According to MACE-MPA-0 (machine-learned potential), CaCdAl8O14 (C2) has a volume of 12.7 Å^3/atom. At the DFT (PBEsol) level, FeSb2 (I4/mcm) shows a volume of 19.1 Å^3/atom. When FeSb2 (Pnnm) is measured, the volume is 20.32 Å³/atom (diffraction). At the r²SCAN+SOC level, Zr2PdAu3Al2 (P3m1) shows a volume of 18.0 Å^3/atom. According to DFT (r2SCAN), Rb4SSe (P4/mmm) ((001) biaxial strain, ε = -0.5%) has a volume of 41.0 Å^3/atom. According to r²SCAN+D3(BJ), AsFCl2 (Cm) (at 1.5 gigapascals) (remark: doubtful: it relaxed to a cell whose proportions differ from the given one's by over 8%) has a volume of 22.8 Å^3/atom. According to DFT (PBEsol), IrAgCu2 (Pmm2) has a volume of 13.5 Å^3/atom. According to DFT (r2SCAN), HfCu2 (P6/mmm) has a volume of 14.8 Å^3/atom. At the DFT (r2SCAN) level, TaW5 (Cmmm) (at 3 GPa) shows a volume of 16.0 Å^3/atom. According to PET-OMat-S (machine-learned potential), ScInAl2N4 (P-4m2) has a volume of 12.8 Å^3/atom. At the SOGGA level, LuNi2Si2 (I4/mmm) shows a volume of 14.0 Å^3/atom. At the DFT (r2SCAN) level, BaMg2Si2 (I4/mmm) shows a volume of 23.8 Å^3/atom. Experiment gives BaMg2Si2 (I4/mmm) a volume of 23.98 Å³/atom (diffraction). According to DFT (PBEsol), Y2Ga2Se (C2/m) has a volume of 21.4 Å^3/atom. At the AM05 level, PtPdAg4 (Pmmm) shows a volume of 15.8 Å^3/atom. According to PET-OMat-S (machine-learned potential), AlInGa2N2As2 (Pm) ((001) biaxial strain, ε = +1.5%) has a volume of 18.2 Å^3/atom. At the DFT (r2SCAN) level, MgZn3TeS2Se (Amm2) shows a volume of 23.3 Å^3/atom. At the DFT (r2SCAN) level, CaCu4In (F-43m) shows a volume of 15.5 Å^3/atom.